Computed values

Calculations on SrS<sub>2</sub> (C2/c) with optPBE-vdW yield a calculated widest gap near the Fermi level of 1.520 eV and a calculated gap between filled and empty levels of 1.520 eV. Experimentally, SrS2 (C2/c) has a band gap of 2.47 eV (nanostructure, diffuse reflectance).

Calculations on a neutral Se-on-S antisite (site 2 of 2) in Sn<sub>3</sub>TiS<sub>2</sub>Se<sub>6</sub> (P3m1) (supercell size: 36 atoms) with HSE06+D3(BJ) yield a calculated widest gap near the Fermi level of 0.740 eV and a calculated gap between filled and empty levels of 0.740 eV.

With HSE06, we obtain for a neutral vacancy on the Ge sublattice (site 4 of 7) in SnGe<sub>7</sub>Se<sub>3</sub>Te<sub>5</sub> (Pm) (supercell size: 32 atoms) a calculated widest gap near the Fermi level of 0.447 eV and a calculated gap between filled and empty levels of 0.000 eV.

Calculations on a neutral vacancy on the S sublattice (next to 3 Mg and 1 Zn) in Zn<sub>3</sub>CdMg<sub>2</sub>S<sub>6</sub> (Cm) (supercell size: 48 atoms) with PBEsol (remark: doubtful: it relaxed to a cell whose proportions differ from the given one's by over 8%) yield a calculated widest gap near the Fermi level of 1.964 eV and a calculated gap between filled and empty levels of 1.964 eV.

With MS1, we obtain for a neutral vacancy on the Rb sublattice (next to 8 Rb and 6 Sb) in AgRb<sub>5</sub>Sb<sub>2</sub> (R-3m) (supercell size: 32 atoms) a calculated widest gap near the Fermi level of 1.125 eV and a calculated gap between filled and empty levels of 0.000 eV.

Calculations on Zn<sub>3</sub>Hg<sub>2</sub>CdTe<sub>6</sub> (Pm) with r2SCAN0 yield a calculated widest gap near the Fermi level of 1.984 eV and a calculated gap between filled and empty levels of 1.984 eV.

Calculations on Ge replacing Nb in sulvanite NbCu<sub>3</sub>Te<sub>4</sub> (P-43m) (substituted fraction x = 1/4) with HSE06 yield a calculated widest gap near the Fermi level of 1.022 eV and a calculated gap between filled and empty levels of 0.000 eV.

With mBEEF, we obtain for Ga substituting for Sn in RbSn2Cl5 (I4/mcm) (12.5% Ga) a calculated widest gap near the Fermi level of 1.594 eV and a calculated gap between filled and empty levels of 1.299 eV.

With PBEsol, we obtain for a neutral vacancy on the O sublattice in GeO<sub>2</sub> (I-42d) (supercell size: 24 atoms) a calculated widest gap near the Fermi level of 3.651 eV and a calculated gap between filled and empty levels of 3.651 eV. In experiments on undoped GeO2 (rutile, P42/mnm), the band gap is 4.68 eV.

With HSE06, we obtain for PtK<sub>3</sub>H<sub>5</sub> (P4/mbm) a calculated widest gap near the Fermi level of 4.193 eV and a calculated gap between filled and empty levels of 4.193 eV.

With HSE06, we obtain for neutral interstitial Hg in ZnHg<sub>5</sub>S<sub>6</sub> (P3m1) (supercell size: 36 atoms) a calculated widest gap near the Fermi level of 0.610 eV and a calculated gap between filled and empty levels of 0.610 eV.

Calculations on Rh replacing Mg in Mg<sub>2</sub>SiO<sub>4</sub> (Fd-3m) (substituted fraction x = 1/8) with DSH yield a calculated widest gap near the Fermi level of 4.563 eV, a calculated gap between filled and empty levels of 4.563 eV, a net spin moment of the cell of 1 μB and a largest spin moment on one atom of 0.779 μB. In experiments on undoped Mg2SiO4 (forsterite, Pnma), the band gap is 8.7 eV (300 K, normal-incidence specular reflectance).

Calculations on a neutral Rb-on-Cs antisite in CsRbHgTe (F-43m) (32-atom cell) with r²SCAN yield a calculated widest gap near the Fermi level of 2.243 eV and a calculated gap between filled and empty levels of 2.243 eV.

Calculations on Zr replacing Y (next to 1 Cl) in Y<sub>2</sub>I<sub>2</sub>Cl (C2/m) (substituted fraction x = 1/12) with RS-DDH yield a calculated widest gap near the Fermi level of 1.203 eV, a calculated gap between filled and empty levels of 1.203 eV, a net spin moment of the cell of 1 μB and a largest spin moment on one atom of 0.621 μB.

Calculations on a neutral vacancy on the Li sublattice (6-fold site) in Li<sub>4</sub>NaNBr<sub>2</sub> (R-3m) (supercell size: 32 atoms) with PBEsol yield a calculated widest gap near the Fermi level of 1.434 eV and a calculated gap between filled and empty levels of 0.000 eV.

With HSE06, we obtain for Mg replacing Zn (site 5 of 8) in ZnS (P3m1) (substituted fraction x = 1/24) a calculated widest gap near the Fermi level of 3.352 eV and a calculated gap between filled and empty levels of 3.352 eV. In the lab, undoped ZnS (sphalerite, F-43m) shows a band gap of 3.6 eV (at Γ).

With HSE06, we obtain for Sn replacing Pb (site 1 of 8) in Pb<sub>8</sub>S<sub>3</sub>Se<sub>3</sub>Te<sub>2</sub> (Pm) (substituted fraction x = 1/16) a calculated widest gap near the Fermi level of 0.763 eV and a calculated gap between filled and empty levels of 0.763 eV.

With HISS, we obtain for a neutral vacancy on the Se sublattice (site 2 of 5) in Ga<sub>8</sub>Se<sub>5</sub>S<sub>3</sub> (P3m1) (supercell size: 48 atoms) a calculated widest gap near the Fermi level of 1.304 eV and a calculated gap between filled and empty levels of 1.304 eV.

With r²SCAN, we obtain for Bi replacing Ga in delafossite GaCuO<sub>2</sub> (R-3m) (with 25% bismuth) a calculated widest gap near the Fermi level of 1.615 eV and a calculated gap between filled and empty levels of 1.615 eV. When undoped GaCuO2 (R-3m) is measured, the band gap is 2.55 eV (powder, optical absorption).

With r²SCAN, we obtain for a neutral vacancy on the F sublattice (site 1 of 4) in PaCs<sub>2</sub>F<sub>7</sub> (C2/c) (supercell size: 40 atoms) a calculated widest gap near the Fermi level of 4.538 eV and a calculated gap between filled and empty levels of 0.021 eV.

Calculations on AlFeLa<sub>2</sub>O<sub>6</sub> (I4/m) with SOGGA11-X (remark: not the ground state; doubtful) yield a calculated widest gap near the Fermi level of 6.287 eV.

Calculations on Se replacing Br in BiSr<sub>4</sub>Te<sub>2</sub>Br (I4/mmm) (substituted fraction x = 1/4) with HSE06 (remark: doubtful: the cells may be in different spin or electronic states, so their differences needn't come from the stated change) yield a calculated widest gap near the Fermi level of 1.578 eV.

With HSE06, we obtain for As substituting for Se in CdHg2S2Se (Cmc21) (1 in 6) a calculated widest gap near the Fermi level of 0.671 eV and a calculated gap between filled and empty levels of 0.000 eV.

Calculations on a neutral S-on-Sn antisite in 2H-SnS2 (P-3m1) (27-atom cell) with HSE06@PBE yield a calculated widest gap near the Fermi level of 2.086 eV and a calculated gap between filled and empty levels of 2.086 eV. Experimentally, SnS2 (P-3m1) has a band gap of 2.2 eV (n-type).